DFT-r2SCAN gives BaV2O6 (C2/m) a calculated volume deformation potential of the minimum direct band gap of -0.27 eV and a bulk modulus of 7.6 GPa. In experiments on BaV2O6 (C222), the bulk modulus is 50 GPa (powder X-ray diffraction in a diamond anvil cell below 4 GPa).
r2SCAN+rVV10 gives orthorhombic CsTmZnTe₃ (Cmcm, #63) (remark: 4f levels left out) a calculated volume deformation potential of the minimum direct band gap of 0.94 eV and a bulk modulus of 22.4 GPa.